When half-Heusler MgCuBi is calculated with PW91, the density of states within about 0.2 eV of the Fermi level is 0.191 states/eV per atom and the mean Fermi velocity is 7.684 10⁵ m/s. When the thallium manganese cobalt bromide Tl2MnCoBr6 (space group P-3m1, #164) (+1.5% biaxial strain in the (0001) plane) is calculated with DFT (PBE), the strain normal to the (0001) plane is -0.066 %. We ran PET-OMAD-S+D3(BJ) (machine-learned potential) on the calcium beryllium arsenide CaBe2As2 (space group P-3m1, #164) and found that its lowest optical phonon at the zone centre (negative if imaginary) is 97.36 cm⁻¹. We ran WC on the yttrium scandium nitride YScN2 (space group P4/mmm, #123) (+3.6% shear strain between [001] and [110]) (remark: without LO-TO splitting) and found that its highest zone-center phonon frequency is 526 cm-1. When MoCu5 intermetallic (space group R-3c, #167) is calculated with r2SCAN meta-GGA, the density is 9.274 g/cm³, the mean distance to the nearest neighbour is 2.553 Å, the lattice constant a is 4.477 Å, the lattice constant c is 25.60 Å and the mean distance from the Mo site to its 12 nearest neighbours is 2.600 Å. When BaSrTi2O6 (space group P4mm) (-1.5% biaxial strain in the (001) plane) is calculated with optB88-vdW, the energy relative to the unstrained cell is 5.112 meV/atom and the mean in-plane stress, positive in tension is -4.337 GPa. When Hf3Zr3N4O6 (space group Cm, #8) (+1% uniaxial strain along [010]) is calculated with DFT (PBE), the volume is 14 Å³/atom. We ran DFT (PBEsol) on SnCSe4 (space group C2/m, #12) and found that its calculated band gap is 0.0 eV. We ran DFT (PBEsol) on GaAl7 intermetallic (space group Cmmm, #65) (-3% uniaxial strain along [010]) and found that its volume is 16 Å³/atom. We ran DFT (PBE) on the titanium iridium palladium silicide Ti2IrPdSi4 (space group Pm, #6) (+0.75% uniaxial strain along [010]) and found that its volume is 15 Å³/atom. We ran Stillinger-Weber (force field) on the cadmium mercury zinc sulfide CdHg2ZnS4 (space group Amm2, #38) (+4.5% biaxial strain in the (100) plane) and found that its energy relative to the unstrained cell is 34.84 meV/atom and its mean in-plane stress, positive in tension is 5.036 GPa. When Zn5SSe2Te2 (space group Imm2, #44) (-0.8% uniaxial strain along [100]) is calculated with DFT (PBEsol), the calculated band gap is 0.9 eV. We ran WC on GeSi9 (space group R3m, #160) and found that its formation energy is 0.0 eV/atom. We ran DFT (PBE) on the lanthanum neodymium copper oxide LaNdCuO4 (space group I4mm, #107) (-2.4% uniaxial strain along [110], other dimensions held) (remark: doubtful) and found that its density of states within about 0.2 eV of the Fermi level is 0.497 states/eV per atom, its spin polarisation near the Fermi level is 83.67 % and its energy relative to the unstrained cell is -4.238 meV/atom. We ran DFT (PBEsol) on alpha-molybdenum monoboride (-1% uniaxial strain along [110]) and found that its density of states within about 0.2 eV of the Fermi level is 0.329 states/eV per atom, its energy relative to the unstrained cell is 1.882 meV/atom and its uniaxial stress, positive in tension is -5.955 GPa. When CoGe2NiSi4 (space group Pm, #6) is calculated with DFT (PBE), the formation energy is -0.1 eV/atom. When the rhodium iridium oxide RhIrO4 (space group Cmmm, #65) is calculated with PET-OMAD-S (machine-learned potential), the lowest optical phonon at the zone centre (negative if imaginary) is 135.8 cm⁻¹. When the titanium vanadium carbide TiVC2 (space group Imma, #74) is calculated with GFN1-xTB (tight binding), the volume is 9 Å³/atom. When the bismuth manganese vanadium oxide BiMn2VO7 (space group Cm, #8) (+1% biaxial strain in the (001) plane) is calculated with PBE+U, the largest spin moment on one atom is 3.870 μB. When the cobalt nickel silicide Co2NiSi6 (space group P-3m1, #164) (-1.5% biaxial strain in the (0001) plane) is calculated with DFT (PBEsol), the lattice constant a is 3.717 Å, the lattice constant c is 9.300 Å, the density is 5.149 g/cm³, the mean distance to the nearest neighbour is 2.277 Å, the shortest distance from Si to its first shell of neighbours is 2.267 Å and the longest distance from Si to its first shell of neighbours is 2.644 Å. When the tantalum zirconium phosphide TaZr2P3 (space group I4/mmm, #139) is calculated with DFT (PBEsol), the bulk modulus is 162 GPa. When InB2AlN4 (space group P-4m2) is calculated with MACE-MPA-0 (machine-learned potential), the shear modulus (Hill average) is 110.0 GPa, the Young's modulus (Hill average) is 283.2 GPa, the elastic constant C11 is 438.2 GPa, the elastic constant C12 is 59.02 GPa, the elastic constant C13 is 162.8 GPa and the elastic constant C33 is 352.2 GPa. When ZnSnAs2 (space group R3m) is calculated with PBEsol+D3(BJ), the calculated band gap is 0.0 eV. When ZnSnAs2 (I-42d) is measured, the band gap is 0.7 eV. When Co2Ni intermetallic (space group Cm, #8) (+2% uniaxial strain along [001]) is calculated with vdW-DF-cx, the net magnetic moment is 1.3 μB/atom. We ran DFT (PBEsol) on AlNbO4 (space group Pbcn) (remark: without LO-TO splitting) and found that its highest zone-center phonon frequency is 839 cm-1. We ran r2SCAN meta-GGA on zinc-blende aluminium antimonide and found that its calculated smallest direct gap is 2.033 eV. When it is measured, the smallest direct gap is 2.22 eV (zincblende). When 2H-carborundum (space group P63mc, #186) (+0.8% biaxial strain in the (10-10) plane) is calculated with revTPSS, the hole mass (harmonic mean over directions) is 0.668 m_e. Experiment gives SiC (6H, P63mc) a hole mass of 1 m_e (p-type, Hall measurements). We ran DFT (PBE) on BaSrZrTiO6 (space group P42/m, #84) (remark: doubtful: it includes the strain energy of another functional's geometry) and found that its energy relative to the I-4 order is -1.898 meV/atom. When rhombohedral potassium metaniobate is calculated with DFT (PBE) (remark: without LO-TO splitting), the highest zone-center phonon frequency is 586 cm-1. Experiment gives it a highest zone-centre phonon of 600 cm⁻¹ (A1(TO) frequency). When the sodium lithium chloride NaLiCl2 (space group P4/mmm, #123) (-3% biaxial strain in the (001) plane) is calculated with DFT (PBE), the energy relative to the unstrained cell is 7.852 meV/atom and the mean in-plane stress, positive in tension is -2.124 GPa. We ran PET-OMat-S (machine-learned potential) on the titanium niobium vanadium nitride TiNbVN3 (space group P-6m2, #187) (P-6m2 order with 14% unlike pairs) and found that its formation energy is -1.3 eV/atom. When the platinum nickel silicide PtNi3Si4 (space group Pm, #6) (+1.5% uniaxial strain along [010]) is calculated with DFT (PBE), the longest distance from Pt to its first shell of neighbours is 2.799 Å and the mean transverse strain is -0.593 %.